SnZrS3 [Pnma, no. 62] was studied in HSE06+D3, where its calculated direct gap Eg^dir equals 1.28 eV, its ρ equals 4.51 g/cm^3 and its energy relative to competing phases equals -9 meV atom⁻¹. As measured, it has a band gap of 1.16 eV (powder, optical measurement) and a density of 4.302 g/cm³ (orthorhombic, calculated from X-ray cell). Li14Cu27Sb5 [P-3] was studied in a learned potential, on a structure that the potential relaxed and DFT didn't, where its MLIP-relaxed volume (no DFT relaxation) equals 13.70 A^3/atom, its formation energy from a machine-learning potential on its own relaxed structure without DFT relaxation equals -0.252 eV atom⁻¹ and its MLIP energy above competing phases (MLIP-relaxed structure, no DFT relaxation) equals 49 meV atom⁻¹. NaSrAs [F-43m] (temperature: 300, grain: 50) was studied in Boltzmann equation in PET-MAD, on a structure that the potential relaxed and DFT didn't, where its average κL at room temperature (MLIP, BTE) equals 3.37 W/m-K, its lattice thermal conductivity along the most conductive direction at room temperature from the Boltzmann transport equation with a machine-learned potential equals 3.37 W/m-K, its smallest eigenvalue of κ_lat (ML potential, phonon BTE, T = 300 K) equals 3.37 W/m-K, its max/min LTC anisotropy at room temperature (MLIP-BTE) equals 1.00, its Tr(κL)/3 of the isotope-pure crystal at room temperature from the phonon Boltzmann equation with an ML interatomic potential equals 3.37 W/m-K and its avg. phonon linewidth/frequency (300 K, BTE, ML potential) equals 2.2 %. orthorhombic dicalcium silicide was studied in r²SCAN, where its total magnetic moment per atom equals 0.0 Bohr magnetons per atom. Al3Zn2Sb3Se2 [Imm2, no. 44] was studied in r2SCAN with spin-orbit coupling, where its electronic band gap Eg at the r²SCAN+SOC level equals 1.16 eV. CaGeP2Se6 [P21, no. 4] was studied in r²SCAN, where its maximum longitudinal piezoelectric stress coefficient equals 0.29 C m⁻², its maximum longitudinal piezoelectric strain coefficient equals 7.1 pC/N, its g33,max equals 62.7 mV m/N, its maximum shear-mode piezoelectric charge coefficient equals 9.4 pC/N, its hydrostatic charge constant (dh) equals 8.1 pC/N and its maximum thickness-mode coupling k_t² for longitudinal bulk acoustic waves equals 1.8 %. YTl2SbS4 [P2/c, no. 13] was studied in r²SCAN, where its effective electron mass mn* in the direction of lowest mass equals 0.40 m₀, its largest principal value of the conduction-band effective mass tensor equals 0.69 m₀, its electron density-of-states effective mass equals 0.86 m₀, its splitting between the lowest and next conduction bands at the conduction band minimum equals 0.22 eV, its closest approach in energy of the next band to the lowest conduction band in the vicinity of the CBM equals 0.00 eV and its hole effective mass in the lightest direction equals 0.32 m₀. Within r2SCAN+rVV10, ScNa3Br6 [C2, no. 5] is found to have a formation energy of -1.8 eV atom⁻¹.